Crystal	Symmetry	Case	lab value	Method	Remark	Result
Ga2SeTe2	R3m	on the lattice of Sb2SeTe2	-	rev-vdW-DF2	-	density of states within about 0.2 eV of the Fermi energy 0.564 states/eV per atom
InSb (indium antimonide)	Immm, No. 71	-1.5% biaxial strain in the (100) plane	-	r²SCAN+D4	-	density of states within about 0.2 eV of the Fermi energy 0.372 states/eV per atom; avg. Fermi velocity v<sub>F</sub> 13.41 10⁵ m/s
InSbSe2Te	R3m	-	-	PET-OMat-S+D3(BJ) (machine-learned potential)	-	lowest zone-center optical phonon frequency (negative if imaginary) 53.14 cm^-1
Mo<sub>6</sub>SbSe<sub>8</sub>	R-3, No. 148	-	-	GFN1-xTB (tight binding)	-	elastic stiffness c33 166.9 GPa; elastic stiffness c44 25.44 GPa; Poisson's ratio (Hill) 0.287; polycrystalline P-wave velocity 3.746 km/s; transverse wave speed c<sub>T</sub> in a polycrystalline solid 2.047 km/s; Debye temperature from elastic constants 246.0 K
CuS (copper(II) sulfide)	P4<sub>2</sub>/mmc, No. 131	+1% uniaxial strain along [110]	unstrained CuS (P63/mmc): volume 17.01 Å³/atom (diffraction)	PBE	-	volume 18 Å^3/atom
In (indium)	I4/mmm, No. 139	-	C44 6.55 GPa (single crystal, 293 K)	LDA	-	elastic stiffness c44 12.14 GPa
ordered W<sub>0.5</sub>Mo<sub>0.5</sub>	Cmmm, No. 65	-3% biaxial strain in the (100) plane, other dimensions held	-	LDA (VWN)	-	density of states within about 0.2 eV of the Fermi energy 0.530 states/eV per atom
C14 Laves phase TiFe<sub>2</sub>	P6<sub>3</sub>/mmc, No. 194	-1.6% biaxial strain in the (0001) plane	-	EAM (force field)	-	strain-induced change in total energy 7.255 meV per atom; mean in-plane stress (negative in compression) -5.623 GPa
sphalerite (zinc sulfide)	-	-	-	PBE	-	relative energy E<sub>rel</sub> vs. the R3m (form 1) polymorph -1.06 meV per atom
Nb<sub>2</sub>ZrMoO<sub>8</sub>	Pmm2, No. 25	-	-	PBEsol	-	distance from oxygen to the furthest atom in its first coordination sphere 2.596 Å
La<sub>2</sub>YAl<sub>3</sub>O<sub>9</sub>	P-3m1, No. 164	+1.6% uniaxial strain along [11-20]	-	r²SCAN+D3(BJ)-ATM	-	electron effective mass 0.53 m_0
Ga4N2PAs	P3m1	-	-	LDA	-	volume 16 Å^3/atom
ZrTaCSi	R3m, No. 160	-	-	PBE	doubtful	average Zr-site bond length (3 nearest neighbors) 2.293 Å
Cu4SnSiO8	P2/m	+1.5% biaxial strain in the (001) plane	-	PBE	-	volume 11 Å^3/atom
AlBi2FeO6	R3	on the lattice of ScBi2FeO6	-	PBE	-	magnetization M 0.5 μB per atom
InGa<sub>2</sub>P<sub>3</sub>	P3m1, No. 156	-	-	HSE06@PBE	-	calculated bandgap energy 1.8 eV
defect chalcopyrite cadmium thiogallate	I-4, No. 82	-	-	PW91	doubtful: it includes the strain energy of another functional's geometry	formation energy -0.7 eV per atom
InAs (indium arsenide)	P6<sub>3</sub>/mmc, No. 194	-	InAs (F-43m): longitudinal speed of sound 4.35 km/s, transverse speed of sound 2.35 km/s; InAs (sphalerite, F-43m): Debye temperature 249 K (0 K)	PBEsol	-	polycrystalline P-wave velocity 3.861 km/s; transverse wave speed c<sub>T</sub> in a polycrystalline solid 1.887 km/s; Debye temperature from elastic constants 222.1 K
YCo5	P6/mmm	-1% biaxial strain in the (0001) plane	unstrained YCo5 (P6/mmm): volume 14.02 Å³/atom (diffraction)	PBEsol	-	volume 13 Å^3/atom
Fe<sub>4</sub>Co<sub>3</sub>Pd	Cmmm, No. 65	-	-	WC	-	magnetization M 2.1 μB per atom
ordered Sc<sub>0.75</sub>Ga<sub>0.25</sub>N	C2/m, No. 12	on the lattice of Sc3InN4	-	PBEsol	doubtful	total (electronic + ionic) dielectric constant 97
AlB<sub>2</sub>N<sub>3</sub>	Fmm2, No. 42	-	-	rev-vdW-DF2	-	electron effective mass 0.62 m_0
Co<sub>3</sub>Ni<sub>2</sub>Ru	P-3m1, No. 164	-	-	PBE	-	magnetization M 1.0 μB per atom
SnGe	P63mc	+2.4% biaxial strain in the (11-20) plane, other dimensions held	-	PBE	-	lowest zone-center optical phonon frequency (negative if imaginary) 41.01 cm^-1